Computed values

Zn3PtBa (I4mm)
functional: PET-OMAD-S (machine-learned potential)
lowest optical phonon at the zone centre (negative if imaginary): 63.59 cm⁻¹

Zr6CN5 (P-31m)
functional: r2SCAN
density of states within about 0.4 eV of the Fermi level: 0.255 states/eV per atom

ZrHgAg2Te4 (I-42m)
functional: PET-OMat-S (machine-learned potential)
elastic constant C44: 8.85 GPa
Poisson's ratio (Hill average): 0.417
longitudinal speed of sound in a polycrystal: 2.746 km/s
transverse speed of sound in a polycrystal: 1.034 km/s
elastic Debye temperature: 107.0 K

AlTaO4 (I41md)
functional: r2SCAN
remark: doubtful
mean lattice thermal conductivity at 300 K: 10.56 W/(m K)
lattice thermal conductivity across the c axis at 300 K: 10.53 W/(m K)
mean lattice thermal conductivity at 300 K with a single isotope of each element: 10.57 W/(m K)
measured: AlTaO4 (C2/m): thermal conductivity = 3.9 W/(m K) (polycrystal, 94.5% dense, 298 K, laser flash with DSC heat capacity)

PbFe3 (P6_3/mmc)
functional: PBEsol+SOC
magnetic moment: 1.85 μB per atom

GaTaHf (P4/nmm)
functional: WC
remark: doubtful
density of states within about 0.4 eV of the Fermi level: 0.715 states/eV per atom

ZrSSe (P3m1), (0001) plane strained biaxially by +2%
functional: PET-MAD-S 1.6+D3(BJ) (machine-learned potential)
volume: 24.8 Å³ per atom

Pb3Rh5 (Cmmm)
functional: r2SCAN
volume: 17.2 Å³ per atom

barium iron tantalate (Fm-3m), with the lattice vectors of Ba2AlTaO6
functional: BLYP
magnetic moment: 0.49 μB per atom

marcasite-type iron diselenide (Pnnm)
functional: r2SCAN
volume: 16.4 Å³ per atom
measured: volume = 16.61 Å³/atom (diffraction)

Ti3CoIr2Al6 (Cmmm), at 10 GPa
functional: r2SCAN
volume: 13.7 Å³ per atom

BeCaSbH (P3m1)
functional: WC
calculated band gap: 1.31 eV

CuTl3As2Se2 (P-4m2)
functional: HSE06
formation energy: -0.13 eV per atom

GaSc3N3As (P3m1)
functional: PBEsol
remark: without LO-TO splitting
highest zone-center phonon: 617 cm⁻¹

MoWNbTa (F-43m)
functional: PET-OMAD-S (machine-learned potential)
bulk modulus: 217 GPa

Al5N2P3 (R3m)
functional: optB88-vdW
volume: 16.4 Å³ per atom

ZrHf2S6 (Cm), uniaxial [100] strain of +2%, laterally clamped
functional: r2SCAN
energy relative to the unstrained cell: 3.728 meV/atom
uniaxial stress, positive in tension: 2.586 GPa

VCu5 (Cmmm)
functional: r2SCAN
remark: not the ground state; without LO-TO splitting
highest zone-center phonon: 264 cm⁻¹

Ag2Cs4PAs (Amm2)
functional: r2SCAN+D4
remark: doubtful
mean electronic relative permittivity: 6.106
long-wavelength refractive index (mean over directions): 2.471

Rb2CaZnF6 (Fm-3m)
functional: PBEsol
remark: without LO-TO splitting
highest zone-center phonon: 487 cm⁻¹

Na4H4TeSSe2 (Cm)
functional: HSE12s
calculated smallest direct gap: 3.661 eV
hole mass (harmonic mean over directions): 1.236 m_e

lead disulfide (I4/mcm), +1.2% [100] uniaxial strain
functional: r2SCAN+SOC
volume: 23.9 Å³ per atom

FrAgCu2Se2 (C2/m)
functional: r2SCAN+D3(BJ)
electron effective mass: 0.47 electron masses

PbAuAs (P3m1)
functional: r2SCAN+rVV10
density of states within about 0.2 eV of the Fermi level: 0.178 states/eV per atom

Al4SiC4 (P6_3mc), (0001) plane strained biaxially by +0.75%
functional: PBEsol
remark: without LO-TO splitting
highest zone-center phonon: 890 cm⁻¹

LaMoN3 (Cmcm)
functional: HSE06
formation energy: -0.86 eV per atom

Sc3SeP2 (Immm)
functional: PBEsol
lowest optical phonon at the zone centre (negative if imaginary): 122.1 cm⁻¹

Al2B3P4Sb (R3m)
functional: SCAN+rVV10
formation energy: -0.18 eV per atom

NiIr2Sc3 (Cmmm)
functional: MACE-MPA-0 (machine-learned potential)
shear modulus (Hill average): 56.28 GPa
Young's modulus (Hill average): 149.4 GPa
Poisson's ratio (Hill average): 0.327
longitudinal speed of sound in a polycrystal: 4.765 km/s
transverse speed of sound in a polycrystal: 2.416 km/s
elastic Debye temperature: 316.1 K

BiGa2Sr (P4/mmm), with the lattice vectors of SrSn2Bi
functional: WC
remark: doubtful
mean Fermi velocity: 5.849 10⁵ m/s

RbCdBiF6 (P312)
functional: PBEsol
formation energy: -2.40 eV per atom

B2 MgAu, (001) plane strained biaxially by +1.5%
functional: EAM (force field)
lowest optical phonon at the zone centre (negative if imaginary): 246.1 cm⁻¹